DFT results

When NbAl (P2₁/m, no. 11) is calculated with LDA, the near-Fermi-level density of states (DOS, window half-width ≈ 0.2 eV) is 0.578 states/eV per atom and the Fermi velocity averaged over the Fermi surface is 3.905 10⁵ m/s. When CaMg3Se4 (Cm) (-3.6% uniaxial strain along [010], other dimensions held) is calculated with PBEsol, the calculated minimum direct band gap is 2.587 eV. As measured, PbSnO3 (Fd-3m) has a band gap of 2.8 eV (powder, UV-vis diffuse reflectance). We ran LDA on PbSnO₃ (C2/m, no. 12) and found that its calculated energy band gap is 1.90 eV. We ran r2SCAN on Cu3Si (Pm-3m) (on the lattice of Cu3Ge) and found that its average distance from each atom to its closest neighbor is 2.597 angstrom and its mean distance between the silicon site and the 12 closest atoms is 2.597 angstrom. We ran PBEsol on BeGa2Te3Se (P1) (remark: doubtful) and found that its orientationally averaged electronic relative permittivity εr,∞ is 10.20 and its n∞ (orientational average) is 3.194. When orthorhombic CsPbBr₃ (Pnma, no. 62) (ε_[010] = -1.6%, uniaxial) is calculated with HSE06, the calculated minimum direct band gap is 3.881 eV. When VTaCN (P6̄m2, no. 187) is calculated with MACE-MPA-0 (machine-learned potential) (remark: without LO-TO splitting), the ω_max(Γ) is 404 cm^-1. When MgZrAu₂Si₂ (P6̄m2, no. 187) is calculated with PBEsol, the elastic stiffness constant C44 is 70.79 GPa, the VRH Poisson's ratio is 0.263, the polycrystalline P-wave velocity is 4.928 km/s, the polycrystalline transverse sound velocity is 2.796 km/s and the Debye temperature from elastic wave velocities is 358.6 K. When Zr₆C (P3̄1m, no. 162) is calculated with r²SCAN+SOC, the ΔHf is -0.27 eV atom⁻¹. When Pb₂AlNbO₆ (Fm3̄m, no. 225) is calculated with PBEsol, the direction-averaged hole mass mh (harmonic mean) is 0.422 m_0, the modulus of rigidity (Hill average) is 95.01 GPa, the polycrystalline Young's modulus (Hill) is 243.3 GPa, the elastic stiffness constant C11 is 290.0 GPa and the elastic stiffness constant C12 is 132.2 GPa. We ran HSE12 on Ba3SrHf4O12 (Amm2) (+3.6% biaxial strain in the (001) plane, other dimensions held) and found that its calculated energy band gap is 5.51 eV. We ran PBEsol on NaGeO₆I (P312, no. 149) ((0001)-plane biaxial strain: -3%) and found that its calculated minimum direct band gap is 3.166 eV.